Ca<sub>3</sub>Ga<sub>3</sub>Sn<sub>2</sub>VO<sub>14</sub> (P321); PET-OMAD-S+D3(BJ) (machine-learned potential) (remark: without LO-TO splitting); highest Γ-point phonon frequency: 746 cm-1
Co<sub>3</sub>Al<sub>2</sub> (R-3m), -0.8% uniaxial strain parallel to [0001]; EAM (force field); volume: 14.0 Å3/atom
Na<sub>4</sub>Ga<sub>3</sub>Ge (Pmm2); GGA-PBEsol; unit cell dimension a: 4.277 angstrom; lattice parameter b: 4.530 angstrom; lattice parameter c: 10.66 angstrom; density ρ: 3.005 g/cm³; average distance from each atom to its closest neighbor: 2.789 angstrom
TiO<sub>2</sub>(B), shear strain of +6.75% between the [001] and [010] directions; GGA-PBEsol (remark: doubtful); m<sub>h</sub>* (harmonic average over directions): 3.761 m_0; vs experiment: unstrained TiO2 (anatase, I41/amd): hole mass = 0.8 m_e
AgTi<sub>7</sub> (Fm-3m); LDA; mean density of states in a window of roughly ±0.2 eV centred on E<sub>F</sub>: 1.929 states/eV per atom
ReCoIn (I4mm), at the lattice parameters of MnCoIn; r²SCAN; mean density of states in a window of roughly ±0.2 eV centred on E<sub>F</sub>: 1.137 states/eV per atom; average Fermi velocity: 2.465 10⁵ m/s
cubic perovskite BaNbO<sub>3</sub>; HSE; mean density of states in a window of roughly ±0.2 eV centred on E<sub>F</sub>: 0.210 states/eV per atom
WSe<sub>2</sub> (P-6m2); r2SCAN+rVV10; volume: 21.4 Å3/atom; vs experiment: WSe2 (P63/mmc): volume = 20.26 Å³/atom (diffraction)
Mg<sub>3</sub>Al<sub>2</sub>S<sub>6</sub> (R3); HSE; elastic stiffness constant C<sub>33</sub>: 80.89 GPa; elastic stiffness constant C<sub>44</sub>: 19.50 GPa; isotropic Poisson ratio (VRH): 0.291; isotropic aggregate V<sub>P</sub>: 5.788 km/s; transverse elastic wave velocity in the polycrystal: 3.143 km/s; Debye characteristic temperature from elastic data: 367.1 K
Ca<sub>2</sub>BiInS<sub>5</sub> (Cmc2<sub>1</sub>), under 6 GPa pressure; CHGNet 0.3.0 (machine-learned potential); volume: 21.3 Å3/atom
C<sub>2</sub>H<sub>18</sub>CdN<sub>2</sub>O<sub>12</sub>S<sub>2</sub> (P-1), (001) biaxial strain, ε = -0.8%; HSE06+D3; unit cell dimension a: 6.812 angstrom; lattice parameter b: 7.162 angstrom; lattice parameter c: 7.378 angstrom; density ρ: 2.252 g/cm³; average distance from each atom to its closest neighbor: 1.176 angstrom; shortest O–X distance (X in the first shell): 0.977 angstrom; vs experiment: C2H18CdN2O12S2 (P-1): a = 6.911, b = 7.306, c = 7.363 Å (single crystal, 293 K, single-crystal X-ray diffraction, on the paper's own axes)
LiH<sub>2</sub>I (P2<sub>1</sub>/m), (001) biaxial strain, ε = +0.75%; r2SCAN+D3(BJ); strain energy per atom: -0.082 meV per atom; mean in-plane normal stress in the tension-positive convention: 0.291 GPa
LiCaBN<sub>2</sub> (I-4m2); LDA (remark: doubtful); m<sub>h</sub>* (harmonic average over directions): 2.938 m_0
Hf5Ta (P-62m); r²SCAN; unit cell dimension a: 5.466 angstrom; lattice parameter c: 5.013 angstrom; density ρ: 13.74 g/cm³; average distance from each atom to its closest neighbor: 3.068 angstrom
SrLiBi (P-6m2); GGA-PBEsol; elastic stiffness constant C<sub>33</sub>: 63.91 GPa; elastic stiffness constant C<sub>44</sub>: 14.13 GPa; isotropic Poisson ratio (VRH): 0.217; isotropic aggregate V<sub>P</sub>: 3.211 km/s; transverse elastic wave velocity in the polycrystal: 1.930 km/s; Debye characteristic temperature from elastic data: 205.8 K
YV<sub>2</sub>O<sub>6</sub> (C2/m); SevenNet-0 (machine-learned potential) (remark: doubtful: it relaxed to a cell whose proportions differ from the given one's by over 8%); lowest zone-center optical phonon frequency (negative if imaginary): -129.8 cm-1
WPd7 (I4/mmm); PET-MAD-S 1.6 (machine-learned potential); elastic stiffness constant C<sub>44</sub>: 95.61 GPa; isotropic Poisson ratio (VRH): 0.332; isotropic aggregate V<sub>P</sub>: 4.726 km/s; transverse elastic wave velocity in the polycrystal: 2.368 km/s; Debye characteristic temperature from elastic data: 321.1 K
CaSc<sub>2</sub>O<sub>4</sub> (Fd-3m); r2SCAN-L; CBM effective mass: 0.92 m_0
SrCrSi<sub>4</sub>O<sub>10</sub> (P4/ncc); GGA-PBEsol; volume: 13.5 Å3/atom; vs experiment: volume = 13.50 Å³/atom (diffraction)
ZrTiNi2Si2 (P-4m2), on the lattice of ZrTiPt2Si2; HSE; average distance from each atom to its closest neighbor: 2.570 angstrom; Ni-site bond length averaged over the 8 nearest neighbours: 2.585 angstrom
chi-WCo<sub>3</sub>, ferromagnetic configuration; r²SCAN (remark: doubtful: it includes the strain energy of another functional's geometry); formation energy per atom: 0.09 eV per atom
InGa<sub>2</sub>BSb<sub>4</sub> (P-4m2); HSE; calculated direct band gap: 0.293 eV
InSnSe (R-3m); r2SCAN+D3(BJ); volume: 31.7 Å3/atom
Cu<sub>4</sub>S<sub>3</sub> (I4<sub>1</sub>/amd); PET-OMat-S (machine-learned potential); formation energy per atom: -0.08 eV per atom
Ag<sub>2</sub>AsOF<sub>5</sub> (Imm2), (001) biaxial strain, ε = +1%; GGA-PBEsol; photon energy at which the absorption coefficient reaches 10 μm⁻¹: 4.986 eV; optical reflectance for 589 nm light: 6.913 %; optical constant n at 589 nm: 1.709; 589 nm extinction coefficient: 0.068; optical constant n at 193 nm: 1.816; 193 nm extinction coefficient: 0.475
C<sub>10</sub>H<sub>8</sub>N<sub>6</sub> (P2<sub>1</sub>); LAK; calculated direct band gap: 4.129 eV
HfS3SeTa (#8); HSE06+D3(BJ) (remark: doubtful: it includes the strain energy of another functional's geometry); formation energy per atom: -1.41 eV per atom
B<sub>6</sub>NP<sub>5</sub> (Pmm2), (001) biaxial strain, ε = +1.5%; GGA-PBEsol; calculated energy band gap: 0.70 eV
V<sub>2</sub>W<sub>4</sub>C<sub>3</sub>N<sub>3</sub> (P3m1); LDA (remark: doubtful: it includes the strain energy of another functional's geometry); formation energy per atom: -0.59 eV per atom
InB<sub>2</sub>P<sub>2</sub>Sb (P3m1), at the lattice parameters of GaB<sub>2</sub>P<sub>2</sub>Sb; vdW-DF3-opt1; mean density of states in a window of roughly ±0.2 eV centred on E<sub>F</sub>: 0.164 states/eV per atom
GaAlAs2 (P63mc); HSE06+D3(BJ) (remark: doubtful: it includes the strain energy of another functional's geometry); formation energy per atom: -0.21 eV per atom
CdO (Fm-3m); SevenNet-l3i5 (machine-learned potential); bulk elastic modulus: 127 GPa; vs experiment: bulk modulus = 148 GPa (monteponite, 298 K, isothermal, K' fixed at 4)